LaAl3 (P63/mmc): theory against experiment

### Density
| source | value | notes |
|---|---|---|
| lab | 4.12 g/cm³ | X-ray density |
| r²SCAN | 3.676 g/cm³ | calculated |

### Lattice constant a
| source | value | notes |
|---|---|---|
| lab | 6.662 Å | hexagonal, Mg3Cd type |
| lab | 6.667 Å | Ni3Sn type, X-ray powder diffraction |
| r²SCAN | 5.018 Å | calculated |

### Lattice constant c
| source | value | notes |
|---|---|---|
| lab | 4.609 Å | powder, X-ray diffraction |
| r²SCAN | 9.109 Å | calculated |